LaZn5 (P6/mmm): theory against experiment

Lattice constant c. Experiment gives 4.217 Å (D2d). Calculations give 4.292 Å with GGA-PBE and 4.195 Å with GGA-PBEsol.

Lattice constant a. Experiment gives 5.43 Å (Zn5Ca type), 5.427 Å (CaCu5 type) and 5.44 Å (D2d). Calculations give 5.358 Å with GGA-PBEsol and 5.462 Å with GGA-PBE.

Volume. Experiment gives 18.36 Å³/atom (296 K, diffraction). Calculations give 18.55 Å³/atom with SevenNet-l3i5 (machine-learned potential), 18.57 Å³/atom with SevenNet-0 (machine-learned potential), 17.85 Å³/atom with r²SCAN, 17.74 Å³/atom with rSCAN, 17.2 Å³/atom with AM05, 17.58 Å³/atom with r2SCAN+rVV10, 16.64 Å³/atom with PBEsol+D3(BJ), 17.42 Å³/atom with GGA-PBEsol, 18.09 Å³/atom with GGA-PBE, 18.32 Å³/atom with MACE-MPA-0 (machine-learned potential), 16.65 Å³/atom with DFT-LDA, 17.71 Å³/atom with optB88-vdW, 18.39 Å³/atom with PET-OMat-S (machine-learned potential) and 17.35 Å³/atom with PET-OMAD-S (machine-learned potential).

Formation energy. Measurements give -188.4 kJ/mol, or -0.3254 eV/atom (formation enthalpy, powder, 298 K, solution calorimetry in liquid tin) and -188 kJ/mol, or -0.325 eV per atom (formation enthalpy, give or take 0.039, at 298 K, by solution calorimetry in tin). Calculations give -0.346 eV/atom with r2SCAN+rVV10, -0.309 eV/atom with PBEsol+D3(BJ), -0.37 eV/atom with PET-MAD-S 1.6 (machine-learned potential), -0.333 eV/atom with optB88-vdW, -0.276 eV/atom with PET-OMAD-S (machine-learned potential), -0.313 eV/atom with GGA-PBE, -0.32 eV/atom with SevenNet-l3i5 (machine-learned potential), -0.311 eV/atom with DFT-LDA, -0.312 eV/atom with MACE-MPA-0 (machine-learned potential), -0.319 eV/atom with PET-OMat-S (machine-learned potential), -0.347 eV/atom with r²SCAN and -0.309 eV/atom with GGA-PBEsol.